{"compound": "monoclinic barium metaniobate (BaNb₂O₆)", "space_group": "#12", "method": "MACE-MPA-0 (machine-learned potential)", "bulk modulus B_0 [GPa]": 76}
{"compound": "rock-salt InAs", "space_group": "Fm-3m", "system": "-3% uniaxial strain along [110]", "method": "r²SCAN", "remark": "doubtful", "strain energy E_s [meV/atom]": 6.109}
{"compound": "orthorhombic Cu-Pd-Ag compound CuPdAg₄", "space_group": "#47", "method": "SevenNet-0 (machine-learned potential)", "lowest zone-centre optic mode frequency (negative when imaginary) [cm⁻¹]": 42.10}
{"compound": "rhombohedral InAlPSb", "space_group": "#160", "system": "uniaxial ε_[1-100] = +2.4%, ε_⊥ = 0", "method": "MACE-MPA-0 (machine-learned potential)", "remark": "without LO-TO splitting", "highest phonon wavenumber at q = 0 (without LO–TO splitting) [cm⁻¹]": 394}
{"compound": "tetragonal Zr-Zn compound Zr₅Zn", "space_group": "#123", "method": "r²SCAN", "300 K lattice-scattering resistivity in the basal plane [μΩ cm]": 63.27, "c-axis electron-phonon resistivity at 300 K [μΩ cm]": 156.6, "λ_ep": 1.320, "electron MFP at 300 K [nm]": 1.525}
{"compound": "orthorhombic rubidium copper iodide Rb₃CuI₂", "space_group": "#71", "system": "(001) biaxial strain, ε = +1%", "method": "LDA+U", "lowest zone-centre optic mode frequency (negative when imaginary) [cm⁻¹]": 33.06}
{"compound": "tetragonal Hf-Rh-Au compound Hf₂RhAu₃", "space_group": "#99", "method": "GGA-PBEsol", "lowest zone-centre optic mode frequency (negative when imaginary) [cm⁻¹]": 71.12}
{"compound": "orthorhombic MgGaAsO", "space_group": "#29", "method": "MACE-MPA-0 (machine-learned potential)", "mean atomic volume [A^3/atom]": 17.4}
{"compound": "monoclinic Ba₄RhAsBrCl", "space_group": "#10", "system": "uniaxial ε_[010] = +2%, ε_⊥ = 0", "method": "GGA-PBEsol", "remark": "doubtful", "relative permittivity ε_r (electronic contribution, averaged over directions)": 7.272, "n_avg (long-wavelength limit, mean over directions)": 2.697}
{"compound": "tetragonal Ru-Ni compound RuNi", "space_group": "#129", "method": "LDA", "mean atomic volume [A^3/atom]": 11.7}
{"compound": "GaAl3N4", "space_group": "C2/m", "method": "rVV10", "calculated band gap [eV]": 3.19, "lab value": "GaAl3N4 (alloy, P63mc): band gap 5.2 eV (film, doped, 295 K, photoluminescence)"}
{"compound": "rhombohedral Ba-Au-Ga compound BaAu₂Ga", "space_group": "#166", "method": "GGA-PBEsol", "basal-plane resistivity scaling figure of merit (ρ_0λ) [10⁻¹⁶ Ω m²]": 10.41, "Poisson's ratio (Hill)": 0.347, "polycrystalline longitudinal sound velocity [km/s]": 2.929, "transverse elastic wave velocity in the polycrystal [km/s]": 1.417, "elastic Debye temperature θ_D [K]": 162.4}
{"compound": "Ca2TaN3", "space_group": "C2/c", "method": "GGA-PBEsol", "lowest zone-centre optic mode frequency (negative when imaginary) [cm⁻¹]": 107.6, "relative permittivity ε_r (electronic contribution, averaged over directions)": 6.473, "n_avg (long-wavelength limit, mean over directions)": 2.544}
{"compound": "trigonal Cd₃HgSTe₃", "space_group": "#156", "method": "r²SCAN", "formation enthalpy [eV per atom]": -0.50}
{"compound": "rhombohedral ordered In₀.₈Al₀.₂N", "space_group": "#160", "system": "-1.5% uniaxial strain parallel to [1-100]", "method": "r²SCAN", "calculated band gap [eV]": 0.25}
{"compound": "chalcopyrite copper aluminum sulfide", "method": "r²SCAN", "lowest zone-centre optic mode frequency (negative when imaginary) [cm⁻¹]": 83.15, "direction-averaged lattice contribution to the thermal conductivity at 300 K [W/(m K)]": 6.703, "basal-plane (⊥ c) lattice thermal conductivity at T = 300 K [W/(m K)]": 6.851, "phonon thermal conductivity along the c-axis at 300 K [W/(m K)]": 6.406, "average κ_L at 300 K (isotopically pure) [W/(m K)]": 6.727}
{"compound": "tetragonal Ca₂Sn₂SiP", "space_group": "#99", "method": "PET-MAD-S 1.6 (machine-learned potential)", "C44 [GPa]": 20.56, "Poisson's ratio (Hill)": 0.290, "polycrystalline longitudinal sound velocity [km/s]": 4.170, "transverse elastic wave velocity in the polycrystal [km/s]": 2.267, "elastic Debye temperature θ_D [K]": 252.1}
{"compound": "MoOBr2I2", "space_group": "C2/m", "system": "+0.75% biaxial strain in the (001) plane", "method": "LDA", "remark": "without LO-TO splitting", "highest phonon wavenumber at q = 0 (without LO–TO splitting) [cm⁻¹]": 528}
{"compound": "tetragonal barium strontium calcium antimonide BaSrCa₂Sb₂", "space_group": "#107", "method": "HISS+SOC", "calculated band gap [eV]": 0.50}
{"compound": "LuH2Cl", "space_group": "R-3m", "method": "r2SCAN+D3(BJ)", "theoretical density [g/cm3]": 6.638, "avg. NN distance r_NN [Å]": 2.242, "unit cell dimension a [Å]": 3.569, "cell length c [Å]": 28.90, "mean distance between the chlorine site and the 7 closest atoms [Å]": 2.768}
{"compound": "cubic Ti-Ta-W compound TiTaW₂", "space_group": "#216", "method": "r2SCAN+SOC", "mean atomic volume [A^3/atom]": 16.4}
{"compound": "tetragonal rubidium fluoride RbF₂", "space_group": "#139", "method": "r²SCAN", "mean atomic volume [A^3/atom]": 18.7}
{"compound": "rhombohedral zirconium monoarsenide (ZrAs)", "space_group": "#160", "method": "RPA@r2SCAN", "remark": "doubtful: it includes the strain energy of another functional's geometry", "formation enthalpy [eV per atom]": -1.21}
{"compound": "Al4Se3Po2", "space_group": "C2/m", "method": "r²SCAN", "remark": "without LO-TO splitting", "highest phonon wavenumber at q = 0 (without LO–TO splitting) [cm⁻¹]": 315}
{"compound": "orthorhombic Fe-Ga compound FeGa", "space_group": "#63", "method": "vdW-DF-C09", "remark": "not the ground state", "N(E) within ~0.2 eV of E_F [states/eV per atom]": 0.936, "average band velocity magnitude at E_F [10⁵ m/s]": 2.613, "spin polarization near E_F [%]": -55.16, "largest atomic spin magnetic moment [μ_B]": 2.051}
{"compound": "cubic titanium aluminum carbide Ti₃AlC", "space_group": "#221", "system": "+2.25% uniaxial strain parallel to [110]", "method": "HSE", "lowest zone-centre optic mode frequency (negative when imaginary) [cm⁻¹]": 208.3}
{"compound": "monoclinic zinc germanide ZnGe", "space_group": "#8", "method": "r²SCAN", "formation enthalpy [eV per atom]": 0.23}
{"compound": "hexagonal indium sesquioxide (In₂O₃)", "space_group": "#194", "system": "at 6 gigapascals", "method": "GGA-PBEsol", "remark": "without LO-TO splitting", "highest phonon wavenumber at q = 0 (without LO–TO splitting) [cm⁻¹]": 631, "lab value": "In2O3 (cubic bixbyite, Ia-3) at ambient pressure: highest zone-centre phonon 636.2 cm⁻¹ (single crystal, 10 K, Raman spectroscopy)"}
{"compound": "monoclinic arsenic(III) telluride", "system": "-3% uniaxial strain parallel to [001]", "method": "SCAN+rVV10", "calculated direct gap E_g,dir [eV]": 0.523, "lab value": "unstrained As2Te3 (monoclinic, C2/m): band gap 1.0 eV (0 K)"}
{"compound": "monoclinic tin(IV) sulfide (SnS₂)", "space_group": "#14", "method": "HSE06+D3(BJ)", "calculated band gap [eV]": 2.67, "lab value": "SnS2 (hexagonal, P-3m1): band gap 2.22 eV (300 K)"}
{"compound": "ZnSiPSb", "space_group": "Cc", "system": "+0.75% biaxial strain in the (001) plane", "method": "r2SCAN+D3(BJ)-ATM", "calculated band gap [eV]": 1.02}
{"compound": "HfNb", "space_group": "Fd-3m", "method": "BEEF-vdW", "lowest zone-centre optic mode frequency (negative when imaginary) [cm⁻¹]": 53.30}